Q: What does DFT-LDA give for Mg substituting for Ba (Mg_Ba) in Ba2LaO6Ta [R-3, #148] (25% Mg-doped)?
A: The theoretical largest spacing between adjacent energy levels near the Fermi level is 3.550 eV and the theoretical highest occupied to lowest unoccupied eigenvalue gap is 3.550 eV.

Task: estimate the hybrid DFT (HSE06) result for P substituting for N (P_N) (site 5 of 8) in Al4N8Sc3Y [Cm, #8] (12.5% P-doped).
Answer: theoretical largest spacing between adjacent energy levels near the Fermi level 2.333 eV and theoretical highest occupied to lowest unoccupied eigenvalue gap 2.333 eV

Q: What does hybrid DFT (HSE06) give for P substituting for Se (P_Se) (site 2 of 4) in Cd5Se4Te2Zn [P3m1, #156] (site fraction 1/16)?
A: The theoretical largest spacing between adjacent energy levels near the Fermi level is 1.308 eV and the theoretical highest occupied to lowest unoccupied eigenvalue gap is 0.000 eV.

Task: estimate the DFT (r2SCAN) result for a neutral Ge vacancy defect (Vac_Ge) in Ge2N8SiZr3 [Imm2, #44] (simulation box of 28 atoms) (remark: doubtful: the cell, or its vacuum, may be too small for this result).
Answer: theoretical largest spacing between adjacent energy levels near the Fermi level 1.628 eV and theoretical highest occupied to lowest unoccupied eigenvalue gap 1.628 eV

Q: What does DFT (r2SCAN) give for the neutral Li interstitial (Li_i) in BrClP2Sr4 [P2/m, #10] (simulation box of 32 atoms)?
A: The theoretical largest spacing between adjacent energy levels near the Fermi level is 1.698 eV and the theoretical highest occupied to lowest unoccupied eigenvalue gap is 0.000 eV.

Task: estimate the SG4 result for a neutral Ti vacancy defect (Vac_Ti) (site 3 of 3) in Ge5Ni2Pt3Ti5 [C2, #5] (simulation box of 30 atoms).
Answer: theoretical largest spacing between adjacent energy levels near the Fermi level 0.326 eV and theoretical highest occupied to lowest unoccupied eigenvalue gap 0.000 eV

Q: What does vdW-DF give for Nb substituting for Ta (Nb_Ta) in β-lithium orthotantalate (site fraction 1/4)?
A: The theoretical largest spacing between adjacent energy levels near the Fermi level is 4.279 eV and the theoretical highest occupied to lowest unoccupied eigenvalue gap is 4.279 eV.
When undoped Li3TaO4 (C2/c) is measured, the smallest direct gap is 4.85 eV (diffuse reflectance).

Q: What does AM05 give for a neutral Ti vacancy defect (Vac_Ti) in Mg2O7SrTi2 [Imm2, #44] (simulation box of 24 atoms) (remark: doubtful: the moment doesn't fit the electron count, so bands are partly filled on this k-mesh)?
A: The theoretical largest spacing between adjacent energy levels near the Fermi level is 2.015 eV and the theoretical highest occupied to lowest unoccupied eigenvalue gap is 0.000 eV.

Q: What does DFT-LDA give for Sn substituting for Sb in Zn2Si2As3Sb [C2] (1 in 4)?
A: The theoretical largest spacing between adjacent energy levels near the Fermi level is 0.352 eV and the theoretical highest occupied to lowest unoccupied eigenvalue gap is 0.000 eV.

Task: estimate the HISS result for Li substituting for In in corundum-type In2O3 [R-3c] (25% Li).
Answer: theoretical largest spacing between adjacent energy levels near the Fermi level 2.071 eV, theoretical highest occupied to lowest unoccupied eigenvalue gap 1.576 eV, net spin magnetisation per cell 2 Bohr magnetons and largest local magnetic moment (spin contribution) 0.659 Bohr magnetons
When undoped In2O3 (corundum (α), R-3c) is measured, the optical gap is 3.7 eV.

Task: estimate the DFT (PBEsol) result for a neutral Nb vacancy defect (Vac_Nb) in NbO5Ta [C2, #5] (simulation box of 28 atoms).
Answer: theoretical largest spacing between adjacent energy levels near the Fermi level 1.213 eV and theoretical highest occupied to lowest unoccupied eigenvalue gap 1.213 eV

Q: What does DFT (r2SCAN) give for a neutral N vacancy defect (Vac_N) (next to 3 Si and 1 Sn) in Ge2N8Si3Sn [R3m, #160] (simulation box of 28 atoms)?
A: The theoretical largest spacing between adjacent energy levels near the Fermi level is 2.288 eV and the theoretical highest occupied to lowest unoccupied eigenvalue gap is 0.000 eV.

Q: What does DFT (PBEsol) give for Pb substituting for Al (Pb_Al) in CNAS (Al3Ca3NbO14Si2) (site fraction 1/6) (remark: doubtful)?
A: The theoretical largest spacing between adjacent energy levels near the Fermi level is 1.896 eV.

Q: What does hybrid DFT (HSE06) give for Ga substituting for Sn (Ga_Sn) in PbS2Sn [P-1, #2] (site fraction 1/8) (remark: doubtful: the cells may differ in a second way, such as a distortion that only some of them made, so their differences needn't come from the stated change)?
A: The theoretical largest spacing between adjacent energy levels near the Fermi level is 0.284 eV.
Measurements on undoped PbS2Sn (Pnma) find an optical gap of 1.05 eV.

Q: What does SOGGA11 give for ramsdellite-type titania?
A: The theoretical largest spacing between adjacent energy levels near the Fermi level is 2.668 eV and the theoretical highest occupied to lowest unoccupied eigenvalue gap is 2.668 eV.
Experimentally, TiO2 (phase not stated) has a band gap of 3.2 eV.

Q: What does TPSSh give for strontium orthosilicate [Fddd, #70]?
A: The theoretical largest spacing between adjacent energy levels near the Fermi level is 5.203 eV and the theoretical highest occupied to lowest unoccupied eigenvalue gap is 5.203 eV.

Q: What does DFT (PBEsol) give for a neutral S vacancy in SrS2 [C2/c] (24-atom cell)?
A: The theoretical largest spacing between adjacent energy levels near the Fermi level is 1.238 eV and the theoretical highest occupied to lowest unoccupied eigenvalue gap is 1.238 eV.
Experiment gives SrS2 (C2/c) a band gap of 2.47 eV (nanostructure, diffuse reflectance).

Task: estimate the hybrid DFT (HSE06) result for neutral Al on the Te site (Al_Te) (site 2 of 2) in Al2SrTe4 [Cccm, #66] (simulation box of 28 atoms) (remark: doubtful).
Answer: theoretical largest spacing between adjacent energy levels near the Fermi level 0.693 eV

Task: estimate the HISS result for F substituting for O (F_O) (next to 3 Ga and 1 Ni) in nickel gallate [Imma, #74] (site fraction 1/16) (remark: not the ground state; doubtful: the moment doesn't fit the electron count, so bands are partly filled on this k-mesh).
Answer: theoretical largest spacing between adjacent energy levels near the Fermi level 3.638 eV, theoretical highest occupied to lowest unoccupied eigenvalue gap 0.000 eV, net spin magnetisation per cell 7.75 Bohr magnetons and largest local magnetic moment (spin contribution) 1.753 Bohr magnetons
As measured, NiGa2O4 (alloy, Fd-3m) has a band gap of 3.8 eV (film, spectroscopic ellipsometry).

Q: What does hybrid DFT (HSE06) give for a neutral O vacancy (site 2 of 3) in V2O5 [Fdd2] (28-atom cell) (remark: doubtful: the cell isn't fully relaxed)?
A: The theoretical largest spacing between adjacent energy levels near the Fermi level is 2.316 eV and the theoretical highest occupied to lowest unoccupied eigenvalue gap is 2.316 eV.
Measurements on undoped V2O5 (orthorhombic, Pmmn) find a band gap of 2.24 eV (semiconducting state, below transition temperature).

Q: What does hybrid DFT (HSE06) give for a neutral N vacancy defect (Vac_N) in CaNO2Ta [I4/mcm, #140] (simulation box of 40 atoms)?
A: The theoretical largest spacing between adjacent energy levels near the Fermi level is 1.987 eV and the theoretical highest occupied to lowest unoccupied eigenvalue gap is 0.000 eV.
Experimentally, undoped CaNO2Ta (alloy, Pnma) has a band gap of 2.6 eV.

Task: estimate the DD-r²SCANH result for Ge3In2N8Zn3 [Pm, #6].
Answer: theoretical largest spacing between adjacent energy levels near the Fermi level 1.458 eV and theoretical highest occupied to lowest unoccupied eigenvalue gap 1.458 eV

Q: What does PBEsol0 give for Pt2S8SnTi [P3m1, #156]?
A: The theoretical largest spacing between adjacent energy levels near the Fermi level is 1.331 eV and the theoretical highest occupied to lowest unoccupied eigenvalue gap is 1.331 eV.

Q: What does hybrid DFT (HSE06) give for a substitutional Sr impurity at the Fr site in francium palladium telluride Fr2Pd3Te4 [No. 69] (1 of 8 replaced)?
A: The theoretical largest spacing between adjacent energy levels near the Fermi level is 0.969 eV and the theoretical highest occupied to lowest unoccupied eigenvalue gap is 0.000 eV.

Task: estimate the HSE06+D3(BJ) result for BiInSb6Te12 [P1, #1].
Answer: theoretical largest spacing between adjacent energy levels near the Fermi level 0.415 eV and theoretical highest occupied to lowest unoccupied eigenvalue gap 0.415 eV

Task: estimate the DFT (PBEsol) result for AlGa5P3Sb3 [Pmm2, #25].
Answer: theoretical largest spacing between adjacent energy levels near the Fermi level 0.260 eV and theoretical highest occupied to lowest unoccupied eigenvalue gap 0.260 eV

Q: What does r²SCAN+rVV10 give for Mo3STe7W [P1, #1]?
A: The theoretical largest spacing between adjacent energy levels near the Fermi level is 0.749 eV and the theoretical highest occupied to lowest unoccupied eigenvalue gap is 0.749 eV.

Task: estimate the DFT (r2SCAN) result for Cl substituting for F (Cl_F) in alpha-aluminium fluoride (site fraction 1/24).
Answer: theoretical largest spacing between adjacent energy levels near the Fermi level 7.110 eV and theoretical highest occupied to lowest unoccupied eigenvalue gap 7.110 eV
In the lab, undoped AlF3 (R-3c) shows a band gap of 11.0 eV (approximate value).

Q: What does r²SCAN+rVV10 give for Ge substituting for Ga (next to 1 As and 3 P) in InGa3P3As [Amm2] (1 in 12)?
A: The theoretical largest spacing between adjacent energy levels near the Fermi level is 0.938 eV and the theoretical highest occupied to lowest unoccupied eigenvalue gap is 0.000 eV.

Task: estimate the OFR2 result for Se4TeZn5 [Cm, #8].
Answer: theoretical largest spacing between adjacent energy levels near the Fermi level 1.105 eV and theoretical highest occupied to lowest unoccupied eigenvalue gap 1.105 eV

Task: estimate the SG4 result for Sn substituting for Mg (Sn_Mg) in zincblende magnesium selenide (site fraction 1/27) (remark: doubtful).
Answer: theoretical largest spacing between adjacent energy levels near the Fermi level 1.167 eV
In experiments on undoped MgSe (zinc blende, F-43m), the band gap is 4.05 eV (300 K).

Q: What does TASK give for Re substituting for vanadium (Re_V) in scheelite-type scandium vanadate [I41/a, #88] (site fraction 1/8)?
A: The theoretical largest spacing between adjacent energy levels near the Fermi level is 1.772 eV and the theoretical highest occupied to lowest unoccupied eigenvalue gap is 0.473 eV.
As measured, undoped ScVO4 (I41/amd) has an optical gap of 3.49 eV (77 K, lowest band of the luminescence excitation spectrum).